* LiSnN (space group P6₃mc, hexagonal): optB86b-vdW volume per atom 15.5 Å³ per atom
* Ca2Mn3O8 (space group C2/m): r²SCAN maximum on-site magnetic moment 2.51 Bohr magnetons, magnetization 0.00 T, E(lowest non-FM order) − E(FM) -11 meV per magnetic atom; vs experiment: ordered moment = 2 μB (for Mn, 4 K, neutron powder diffraction)
* Ca₂AgBiS₄ (space group P2/c, monoclinic): r²SCAN volume per atom 22.8 Å³ per atom
* Li₄Mn₃O₈ (space group F222, orthorhombic): r2SCAN+U theoretical bandgap 1.08 eV
* ScAl(SH)2S2 (space group P1): r2SCAN+rVV10 formation energy per atom -1.12 eV/atom
* V3O2(PO4) (space group P-1): r2SCAN+rVV10 density 4.59 g cm⁻³, E_hull (compound itself excluded from the hull) 53 meV/atom, cohesive energy (E_coh) 6.06 eV/atom, density of states at the Fermi level 0.52 per eV per atom
* Pt5InAs (space group P4/mmm): r²SCAN formation energy per atom -0.40 eV/atom
* BeNiAlN₂ (space group R3m, rhombohedral): GGA-PBE density 4.11 g cm⁻³, E_hull (compound itself excluded from the hull) 244 meV/atom, cohesive energy (E_coh) 5.15 eV/atom, density of states at the Fermi level 0.62 per eV per atom
* BaNiAs (space group P63/mmc): GGA-PBEsol density 6.52 g cm⁻³, density of states at the Fermi level 0.89 per eV per atom
* Cs₂NaTlF₆ (space group Fm-3m, cubic): HSE06, on r2SCAN's cells pressure derivative of the HSE06 energy gap 58.8 meV per GPa
* ThTaN₃ (space group Pnma, orthorhombic): GGA-PBE formation energy per atom -1.45 eV/atom
* AgMo₂O₆ (space group Pmmn, orthorhombic): r²SCAN magnetic moment 0.00 μB/atom
* hexavanadium tridecaoxide (space group C2/m, monoclinic): r2SCAN+U maximum on-site magnetic moment 0.80 Bohr magnetons, absolute spin polarisation at the Fermi level 100 %
* CuPS₃ (space group P4₂/mnm, tetragonal): r²SCAN formation energy per atom -0.31 eV/atom
* BaAg5 (space group P6/mmm): r2SCAN+rVV10 formation energy per atom -0.15 eV/atom
* (PHICl)(PHI₂) (space group P1, triclinic): r2SCAN+D4 density 3.57 g cm⁻³
* cadmium aluminum selenide (space group Pc, monoclinic): HSEsol volume per atom 25.2 Å³ per atom; vs experiment: CdAl2Se4 (I-4): volume = 25.20 Å³/atom (diffraction)
* RhBC₄N₄ (space group I-4m2, tetragonal): r²SCAN formation energy per atom 0.11 eV/atom
* cesium aluminate (space group P6₃mc, hexagonal): GGA-PBE formation energy per atom -2.43 eV/atom
* thallium bismuth selenide (space group P6₃/mmc, hexagonal): HSE theoretical lowest direct bandgap 0.70 eV
* BaSrRh₃Au (space group R3m, rhombohedral): r²SCAN formation energy per atom -0.36 eV/atom
* KMn3O6 (space group P21/c): r2SCAN+U density 3.55 g cm⁻³, E_hull (compound itself excluded from the hull) 18 meV/atom
* Tl3(SO4)F (space group Fm-3m): r2SCAN+rVV10 formation energy per atom -1.48 eV/atom
* FeB₃O₆ (space group R-3c, rhombohedral): r2SCAN+U maximum on-site magnetic moment 4.06 Bohr magnetons, magnetization 0.00 T, E(lowest non-FM order) − E(FM) -11 meV per magnetic atom
* LiRuO₃ (space group R-3, rhombohedral): r²SCAN magnetic moment 0.00 μB/atom
* CsFe₂F₇ (space group P4/mmm, tetragonal): GGA-PBE theoretical bandgap 1.65 eV
* NaLiBa₂F₆ (space group Fm-3m, cubic): r2SCAN, harmonic softest optical mode frequency at the Γ point (r2SCAN, negative for an unstable mode) -79 cm-1, r2SCAN wavenumber of the highest optical mode at Γ excluding the non-analytical term 446 cm-1, r2SCAN frequency of the softest cell-doubling mode (imaginary shown as negative) -53 cm-1, frequency of the most unstable phonon mode from r2SCAN (negative, or 0 if all modes are stable) -79 cm-1, maximum phonon wavenumber at the r2SCAN level 509 cm-1
* CaEu₂Te₃ (space group P-3m1, trigonal): r²SCAN density 5.84 g cm⁻³, E_hull (compound itself excluded from the hull) 5 meV/atom, cohesive energy (E_coh) 4.16 eV/atom, density of states at the Fermi level 0.11 per eV per atom
* LiMnVF₆ (space group P4₂nm, tetragonal): r2SCAN+U maximum on-site magnetic moment 4.23 Bohr magnetons, magnetization 0.00 T, E(lowest non-FM order) − E(FM) -4 meV per magnetic atom
* Li₂Ba₂WO₆ (space group R-3m, rhombohedral): an optimally tuned hybrid (PBE-based) tuned percentage of short-range HF exchange 23.1 %, Wannier spread Ω of the orbital used for tuning 3.21 Å²
* LiPd₂Si (space group Fm-3m, cubic), compare: mixture: GGA-PBE PBE band gap 0.00 eV
* phosphonitrilic chloride (space group Pna2₁, orthorhombic): r2SCAN+rVV10, for one domain at 0 K absolute c-axis piezoelectric strain coefficient d33 5.7 pC/N